Calculated properties

| compound | symmetry | system | method | remark | result | measured |
|---|---|---|---|---|---|---|
| tetragonal Zn3PdRh2 | P4/mmm, No. 123 | - | rVV10 | - | density of states within about 0.2 eV of the Fermi level 0.414 states/eV per atom | - |
| cubic In3BN4 | P-43m, No. 215 | - | HSE06 | without LO-TO splitting | highest zone-center phonon frequency 704 cm-1 | - |
| hexagonal AlMo4MgC2 | P-6m2, No. 187 | - | PBEsol | - | volume 13.6 Å³/atom | - |
| cubic SnIrZrLi | F-43m, No. 216 | - | PBEsol | without LO-TO splitting | highest zone-center phonon frequency 385 cm-1 | - |
| monoclinic CaSr2BaTe4 | P2/m, No. 10 | - | r²SCAN+SOC | - | formation energy -2.00 eV/atom | - |
| orthorhombic Mg2BaO3 | Immm, No. 71 | at p = 12 GPa | r²SCAN+D3(BJ) | - | lowest optical phonon at the zone centre (negative if imaginary) 140.6 cm⁻¹; mean electronic relative permittivity 3.572; long-wavelength refractive index (mean over directions) 1.890 | - |
| orthorhombic InLa2Ge | Amm2, No. 38 | - | PBEsol | - | lowest optical phonon at the zone centre (negative if imaginary) 76.49 cm⁻¹; electron-phonon coupling constant λ 0.537; electrons' mean free path at 300 K 2.198 nm | - |
| monoclinic SnCd4GeO8 | C2/m, No. 12 | - | HSE06 | - | calculated band gap 1.83 eV | - |
| hexagonal Ta6As5P | P-62m, No. 189 | - | PBEsol | - | formation energy -0.67 eV/atom | - |
| tetragonal Li2RbCsTe2 | P4mm, No. 99 | at the lattice parameters of CsRbLi2Se2 | SG4 | without LO-TO splitting | highest zone-center phonon frequency 376 cm-1 | - |
| hexagonal beryllium oxide | P63/m, No. 176 | - | LDA | doubtful: it includes the strain energy of another functional's geometry | formation energy -3.02 eV/atom | BeO (P63mc): formation enthalpy -3.16 eV/atom (298 K) |
| monoclinic sodium nickel oxide | P21/c, No. 14 | - | r2SCAN | - | volume 9.8 Å³/atom | NaNiO2 (C2/m): volume 9.98 Å³/atom (diffraction) |
| rhombohedral Al4In3As7 | R3m, No. 160 | - | r2SCAN | - | calculated band gap 1.18 eV | - |
| hexagonal zinc telluride | P63mc, No. 186 | +0.75% isotropic strain within the (10-10) plane | PET-MAD-S 1.6 (machine-learned potential) | - | energy relative to the unstrained cell 0.974 meV/atom; mean in-plane stress, positive in tension 0.704 GPa | - |
| tetragonal Ga4Co3Ti | P4/mmm, No. 123 | - | r2SCAN | - | formation energy -0.26 eV/atom | - |
| tetragonal ZnMgLi2Sb2 | P-4m2, No. 115 | - | r2SCAN | - | calculated smallest direct gap 1.286 eV | - |
| tetragonal In2Pt | I4/mcm, No. 140 | at the lattice parameters of RhIn2 | PBEsol | - | mean distance to the nearest neighbour 2.789 Å; mean distance from the Pt site to its 10 nearest neighbours 2.809 Å | - |
| rhombohedral ordered Ga0.4Al0.6As | R3m, No. 160 | - | GFN1-xTB (tight binding) | - | elastic constant C44 25.55 GPa; Poisson's ratio (Hill average) 0.299; Vickers hardness (empirical estimate) 4.380 GPa; longitudinal speed of sound in a polycrystal 4.809 km/s; transverse speed of sound in a polycrystal 2.575 km/s; elastic Debye temperature 302.9 K | - |
| monoclinic Au10MoCr | C2/m, No. 12 | - | HSE06 | - | density of states within about 0.4 eV of the Fermi level 0.314 states/eV per atom; spin polarisation near the Fermi level 7.27 %; largest spin moment on one atom 4.177 μB | - |
| orthorhombic AgYPbS2Se | Cmcm, No. 63 | at the lattice parameters of BaYAgS2Se | HSE06 | - | mean distance to the nearest neighbour 2.681 Å; mean distance from the Pb site to its 10 nearest neighbours 3.418 Å | - |
| Mg2ScNbO6 | C2/m | - | PBEsol | - | transverse speed of sound in a polycrystal 4.589 km/s; elastic Debye temperature 683.2 K | - |
| tetragonal TiGeO4 | I41/a, No. 88 | - | PBEsol | - | lowest optical phonon at the zone centre (negative if imaginary) 121.2 cm⁻¹ | - |
| In3GaAlSb5 | R3m | - | HSE06 | - | calculated smallest direct gap 0.336 eV; hole mass (harmonic mean over directions) 0.073 m_e | - |
| FeIn | Pm-3m | - | r2SCAN | doubtful; without LO-TO splitting | highest zone-center phonon frequency 179 cm-1 | - |